- loellingite iron diarsenide: DFT (PBEsol) a-axis length 5.243 Å, unit-cell parameter b 5.907 Å, unit cell dimension c 2.840 Å [expt.: a = 5.291, b = 5.987, c = 2.88 Å (powder XRD, on the paper's own axes)]
- Ta2YLaO8 (#5): DFT (PBEsol) a-axis length 7.056 Å, unit-cell parameter b 11.13 Å, unit cell dimension c 5.085 Å
- dipotassium tungstate (#2), molybdenum atom occupying a tungsten lattice site, site fraction 1/4: DFT (PBEsol) a-axis length 6.096 Å, unit-cell parameter b 6.877 Å, unit cell dimension c 7.524 Å, average nearest-neighbor distance at the 4-coordinate dopant site 1.774 Å, volumetric strain based on volume per atom -0.338 %
- Pb2TeSe (P4/mmm): r2SCAN meta-GGA a-axis length 4.506 Å, unit cell dimension c 6.375 Å, mass per unit volume 7.967 g/cc, mean nearest-neighbour (NN) spacing 3.186 Å, mean interatomic distance between tellurium and its 6 nearest neighbouring atoms 3.187 Å
- ordered Ge0.5Si0.5O2 (#20), nitrogen atom occupying an oxygen lattice site (site 1 of 2), 6.25% N doping: DFT (PBE) a-axis length 7.238 Å, unit-cell parameter b 7.209 Å, unit cell dimension c 7.082 Å, average nearest-neighbor distance at the 2-coordinate dopant site 1.780 Å, volumetric strain based on volume per atom 0.615 %
- PdK2C2 (#164): DFT (PBE) a-axis length 5.166 Å, unit cell dimension c 5.285 Å, mass per unit volume 2.837 g/cc, mean nearest-neighbour (NN) spacing 2.122 Å, minimum atomic pair distance r_min 1.272 Å [expt.: a = 5.076 Å (4 K, neutron powder diffraction)]
- PtSeTe (#8), antimony atom occupying a tellurium lattice site (site 1 of 3), site fraction 1/9: DFT (PBEsol) a-axis length 12.05 Å, unit-cell parameter b 3.904 Å, unit cell dimension c 8.492 Å, average nearest-neighbor distance at the 3-coordinate dopant site 2.665 Å, volumetric strain based on volume per atom 0.021 %
- ordered W0.5Mo0.5Te2, nanosheet: DFT (PBE) a-axis length 3.567 Å, unit-cell parameter b 6.180 Å, mean nearest-neighbour (NN) spacing 2.744 Å, thickness between the outermost atoms 3.631 Å, mean interatomic distance between tellurium and its 3 nearest neighbouring atoms 2.745 Å
- alpha-cristobalite-like carbon dioxide (#92): DFT (PBE) a-axis length 4.072 Å, unit cell dimension c 5.645 Å, mass per unit volume 3.124 g/cc, mean nearest-neighbour (NN) spacing 1.376 Å, minimum atomic pair distance r_min 1.376 Å [expt.: CO2 (dry ice, Pa-3): density = 1560 kg/m³]
- ScSbSe2Te (#160): PBE+D3(BJ) a-axis length 3.979 Å, unit cell dimension c 28.60 Å, mass per unit volume 5.745 g/cc, mean nearest-neighbour (NN) spacing 2.793 Å, average interlayer spacing 9.533 Å
- NiCoO2 (#166), fluorine atom occupying an oxygen lattice site, 25% F doping: DFT (PBEsol) (remark: not the ground state) a-axis length 2.866 Å, unit cell dimension c 15.97 Å, average nearest-neighbor distance at the 6-coordinate dopant site 2.297 Å, volumetric strain based on volume per atom 7.322 %
- GeBiSbTe4 (#160): rev-vdW-DF2 a-axis length 4.321 Å, unit cell dimension c 41.35 Å, mass per unit volume 6.809 g/cc, mean nearest-neighbour (NN) spacing 3.023 Å, average interlayer spacing 13.78 Å